Computed values

crystal & symmetry & case & method & net spin moment [μ_B/atom] & lab value \\
\hline
Cr$_{2}$Te$_{4}$V & C2/m, monoclinic & (001) plane strained biaxially by -1% & PBEsol & 1.0 & - \\
rubidium tetrafluoromanganate(II) & I4/mmm, tetragonal & (001) biaxial strain, ε$_{∥}$ = +1.5%, ε$_{⊥}$ = 0 & LDA & 0.0 & - \\
NiPd & R$\bar{3}$m, rhombohedral & - & LDA & 0.5 & - \\
CrMoN$_{2}$ & Pmm2, orthorhombic & cell parameters taken from WMoN$_{2}$ & PBEsol & 0.3 & - \\
Ag3CuCo2Sn2 & Amm2 & +3% uniaxial strain along [100] & PBEsol & 0.3 & - \\
AuCs$_{2}$F$_{6}$Mn & Fm$\bar{3}$m, cubic & - & PBE+U & 0.4 & - \\
Ag$_{6}$Mo & Fm$\bar{3}$m, cubic & - & PBE & 0.6 & - \\
Ag$_{2}$Ni$_{2}$O$_{3}$ & P2$_{1}$2$_{1}$2$_{1}$, orthorhombic & - & r2SCAN & 0.0 & - \\
Mn2Zn2Ga2O7 & P63/mmc & - & PBE+U & 0.8 & - \\
AgCo & P$\bar{6}$m2, hexagonal & - & optB86b-vdW & 0.8 & - \\
Mn$_{2}$O$_{8}$Ti$_{2}$Zn & Cmce, orthorhombic & - & r2SCAN & 0.6 & - \\
Ba5Cr5O14 & C2/m & - & PBE+U & 0.0 & - \\
FeMgO$_{3}$ & R$\bar{3}$, rhombohedral & +2% [0001] uniaxial strain & LDA & 0.4 & - \\
Cu$_{2}$GeMn$_{2}$Sb & Pmm2, orthorhombic & (100) plane strained biaxially by +1% & PBEsol & 0.9 & - \\
tetragonal Mn2Sb & P4/nmm & - & rSCAN & 0.0 & net moment 0.58 μB/atom (roughly, on a bulk sample) \\
O$_{13}$Pb$_{4}$V$_{4}$ & P1, triclinic & - & PBE+U & 0.0 & - \\